formula & space group & system & lab value & theory & result \\
\hline
SnS$_2$ & - & 2D form, in-plane strain: +3%, biaxial & - & LDA & lowest optical phonon at the zone centre (negative if imaginary) 195.6 cm⁻¹ \\
In4P2AsSb & R3m & - & - & MACE-MPA-0+D3(BJ) (machine-learned potential) & lowest optical phonon at the zone centre (negative if imaginary) 29.36 cm⁻¹ \\
cubic Na$_3$PSe$_4$ & - & - & - & r²SCAN & lowest optical phonon at the zone centre (negative if imaginary) 69.99 cm⁻¹ \\
HfPtSe$_4$ & #164 & - & - & PBE+D3(BJ) & lowest optical phonon at the zone centre (negative if imaginary) 29.05 cm⁻¹ \\
ScSb$_3$Se$_2$Te$_4$ & #6 & - & - & PET-OMat-S+D3(BJ) (machine-learned potential) & lowest optical phonon at the zone centre (negative if imaginary) 44.69 cm⁻¹ \\
YMnAl & #129 & at the lattice parameters of YMnSi & - & PBEsol & lowest optical phonon at the zone centre (negative if imaginary) 111.2 cm⁻¹ \\
YScAlN3 & Imm2 & - & - & PBEsol & lowest optical phonon at the zone centre (negative if imaginary) -218.8 cm⁻¹ \\
GaAlNP & #25 & - & - & PBE & lowest optical phonon at the zone centre (negative if imaginary) 148.0 cm⁻¹ \\
RuCo$_3$ & #221 & - & - & MACE-MPA-0 (machine-learned potential) & lowest optical phonon at the zone centre (negative if imaginary) 134.5 cm⁻¹ \\
LuTaO$_4$ & #115 & P = 20 GPa & LuTaO4 (M'-type fergusonite, P2/a, P2/c) at ambient pressure: electronic permittivity 4.18 (ceramic, 300 K, infrared reflectivity fit) & PBE & lowest optical phonon at the zone centre (negative if imaginary) -97.65 cm⁻¹; mean electronic relative permittivity 5.987; long-wavelength refractive index (mean over directions) 2.447; birefringence (extraordinary less ordinary index) -0.220 \\
PtAl & #187 & - & - & PET-OMat-S (machine-learned potential) & lowest optical phonon at the zone centre (negative if imaginary) 191.6 cm⁻¹ \\
ordered SnZr$_{0.5}$Ti$_{0.5}$O$_3$ & #99 & - & - & PBE & lowest optical phonon at the zone centre (negative if imaginary) -51.60 cm⁻¹ \\
CoAgCu & #44 & - & - & PET-OMat-S (machine-learned potential) & lowest optical phonon at the zone centre (negative if imaginary) 127.7 cm⁻¹ \\
MnCdC$_2$O$_6$ & #148 & - & - & PET-OMat-S (machine-learned potential) & lowest optical phonon at the zone centre (negative if imaginary) 111.0 cm⁻¹ \\
ordered Sn$_{0.5}$Si$_{0.5}$O$_2$ & #9 & - & - & SevenNet-0 (machine-learned potential) & lowest optical phonon at the zone centre (negative if imaginary) 70.55 cm⁻¹ \\
ordered Hf$_{0.5}$Ti$_{0.5}$S$_2$ & #164 & +2% biaxial strain parallel to (0001), zero out-of-plane strain & - & rev-vdW-DF2 & lowest optical phonon at the zone centre (negative if imaginary) -25.23 cm⁻¹ \\
KCuVN2 & P-4m2 & - & - & SevenNet-0 (machine-learned potential) & lowest optical phonon at the zone centre (negative if imaginary) -166.9 cm⁻¹ \\
Ti$_4$Ni$_3$P$_8$ & #115 & - & - & PET-OMat-S (machine-learned potential) & lowest optical phonon at the zone centre (negative if imaginary) 71.34 cm⁻¹ \\
ilmenite-type ZnSnO$_3$ & #148 & +1.5% biaxial strain parallel to (0001), zero out-of-plane strain & - & PET-OMat-S (machine-learned potential) & lowest optical phonon at the zone centre (negative if imaginary) 101.5 cm⁻¹ \\
hexagonal diamond Si & #194 & (0001) in-plane biaxial strain of +2.4% & - & spline MEAM (force field) & lowest optical phonon at the zone centre (negative if imaginary) 163.9 cm⁻¹ \\
Mg$_2$TaSb$_3$O$_{12}$ & #35 & - & - & PBEsol & lowest optical phonon at the zone centre (negative if imaginary) 83.17 cm⁻¹; mean electronic relative permittivity 4.424; long-wavelength refractive index (mean over directions) 2.103 \\
NaO & #71 & - & - & PBE & lowest optical phonon at the zone centre (negative if imaginary) 178.2 cm⁻¹; mean electronic relative permittivity 2.381; long-wavelength refractive index (mean over directions) 1.543 \\
SnCd$_3$Se$_2$Te$_2$ & #6 & - & - & r2SCAN+rVV10 & lowest optical phonon at the zone centre (negative if imaginary) 16.50 cm⁻¹ \\
Cu2O & Pn-3m & +2.4% biaxial strain in the (001) plane, other dimensions held & - & AM05 & lowest optical phonon at the zone centre (negative if imaginary) 64.58 cm⁻¹ \\
CdSnO$_3$ & #155 & - & - & PBE+D3(BJ) & lowest optical phonon at the zone centre (negative if imaginary) 86.87 cm⁻¹ \\
B2 CoGa & #221 & -1.2% [110] uniaxial strain & - & PET-OMAD-S (machine-learned potential) & lowest optical phonon at the zone centre (negative if imaginary) 233.2 cm⁻¹ \\
MoS$_2$ & - & 2D form & - & MACE-MPA-0+D3(BJ) (machine-learned potential) & lowest optical phonon at the zone centre (negative if imaginary) 259.6 cm⁻¹ \\
Al$_5$GaP$_6$ & #157 & - & - & PBE & lowest optical phonon at the zone centre (negative if imaginary) 97.74 cm⁻¹ \\
Y3InN4 & R-3m & - & - & PBE & lowest optical phonon at the zone centre (negative if imaginary) 80.64 cm⁻¹ \\
CuAlTi2O6 & R3 & -2% uniaxial strain along [1-100] & - & PBE & lowest optical phonon at the zone centre (negative if imaginary) 73.85 cm⁻¹ \\
InAuP$_2$ & #115 & at the lattice parameters of InGaP$_2$ & - & PBE & lowest optical phonon at the zone centre (negative if imaginary) 55.99 cm⁻¹ \\
Ge2SSe & - & sheet & - & PBE & lowest optical phonon at the zone centre (negative if imaginary) 50.71 cm⁻¹ \\